| crystal | space group | case | functional | remark | result | experimental value |
|---|---|---|---|---|---|---|
| orthorhombic CoZrSi | Pnma, No. 62 | germanium at the silicon position (GeSi), 25% Ge substitution | LDA | - | mean density of states in a window of roughly ±0.4 eV centred on E$_{F}$ 0.723 states/eV per atom | - |
| pyrochlore lutetium dititanate | - | - | r²SCAN | - | a 9.999 Å | a = 10.019 Å (cubic pyrochlore) |
| monoclinic AlInPSb(0 1 0) surface | Cc, No. 9 | 17.0 Å thick | PBEsol+D3(BJ) | doubtful: it includes the strain energy of another functional's geometry | surface energy σ 0.92 J m-2 | - |
| trigonal Al$_{6}$InScN$_{8}$ | P3m1, No. 156 | neutral vacant nitrogen site (VN) (site 4 of 8), simulation box of 48 atoms | MGGAC | doubtful: the moment doesn't fit the electron count, so bands are partly filled on this k-mesh | net spin magnetization integrated over the cell 0.658 μB; largest local spin magnetic moment μ$_{spin}$ 0.042 μB | - |
| hexagonal lanthanum fluoroselenide (LaSeF) | P6$_{3}$/mmc, No. 194 | (11-20) facet, 8.4 Å thick | GGA-PBEsol | - | surface energy σ 0.77 J m-2 | - |
| orthorhombic Ga$_{3}$InN$_{4}$ | Pmm2, No. 25 | neutral vacant nitrogen site (VN) (next to 2 Ga and 2 In), simulation box of 32 atoms | optB88-vdW | doubtful | calculated widest gap in the density of states around E$_{F}$ 1.982 eV | In0.25Ga0.75N (alloy, wurtzite, P63mc): band gap = 2.71 eV (film, spectroscopic ellipsometry) |
| monoclinic calcium metavanadate (CaV$_{2}$O$_{6}$) | C2/m, No. 12 | rhenium at the vanadium position (Re$_{\mathrm{V}}$), 16.7% Re substitution | LDA | doubtful: the moment doesn't fit the electron count, so bands are partly filled on this k-mesh | net spin magnetization integrated over the cell 1.464 μB; largest local spin magnetic moment μ$_{spin}$ 0.468 μB | - |
| ZrSe2Cl2 | - | F substituting for Cl in a sheet, 8.33% F | WC | - | CBM depth below vacuum 4.36 eV | - |